Simulation summary

With GGA-PBE, we obtain for Ir2Cu (space group I4/mmm, No. 139) (remark: without LO-TO splitting) a highest-frequency Γ mode without LO–TO splitting of 218 1/cm. With GGA-PBEsol, we obtain for WTiC2 (space group P-6m2, No. 187) a mean density of states in a window of roughly ±0.2 eV centred on E_F of 0.364 states/eV per atom and a mean magnitude of the group velocity on the Fermi surface of 6.143 10⁵ m/s. Calculations on GeSi5N8 (space group I-4) with GGA-PBE yield a mean atomic volume of 10.0 Å3/atom. With MACE-MPA-0 (machine-learned potential), we obtain for BaSrIrO4 (space group I4mm, No. 107) a K_0 of 113 GPa. Calculations on scheelite SrWO4 (space group I41/a) (+3.6% uniaxial strain along [001], other dimensions held) with GGA-PBEsol yield an average nearest-neighbor distance of 1.935 Å, a minimum first-shell distance around W of 1.799 Å and a distance from tungsten to the furthest atom in its first coordination sphere of 1.799 Å. In the lab, KCl (Fm-3m) shows a volume of 30.94 Å³/atom (diffraction). Calculations on KCl with GGA-PBEsol yield a mean atomic volume of 30.2 Å3/atom. With GGA-PBEsol, we obtain for InSn (space group C2/m, No. 12) a mean atomic volume of 25.8 Å3/atom. Calculations on HgP4 (space group P21/c, No. 14) with AM05 yield an effective mass of electrons of 0.34 m_e. Calculations on ordered Ga0.6In0.4Sb (space group R3m, No. 160) with r²SCAN (remark: doubtful) yield a mean density of states in a window of roughly ±0.2 eV centred on E_F of 0.013 states/eV per atom. With GGA-PBEsol, we obtain for In7AlP6Sb2 (space group Pm) a mean atomic volume of 26.8 Å3/atom. With GLLB-SC, we obtain for MoWS4 (space group P-6m2) (-0.8% biaxial strain in the (0001) plane) a harmonic mean of the directional hole effective masses of 0.791 m_e. Calculations on MnCr2CoB2 (space group Cm, No. 8) with GGA-PBEsol yield a ⟨d⟩ from the Cr site to its 15 NNs of 2.463 Å. With SevenNet-0+D3(BJ) (machine-learned potential), we obtain for ordered ZnS0.5Se0.25Te0.25 (space group P3m1, No. 156) a lowest optical phonon frequency at Γ (imaginary shown as negative) of 34.01 1/cm. Calculations on AlGa2P2As (space group I-4m2, No. 119) with PET-OMAD-S (machine-learned potential) yield a lowest optical phonon frequency at Γ (imaginary shown as negative) of 79.72 1/cm. With GGA-PBEsol, we obtain for beta-GaAlO3 (+2.25% shear strain between [001] and [010]) a harmonic mean of the directional hole effective masses of 4.026 m_e. With WC, we obtain for Ba2ZrSnO6 (space group P4/mmm, No. 123) (+3% uniaxial strain along [001]) (remark: doubtful) a harmonic mean of the directional hole effective masses of 1.529 m_e.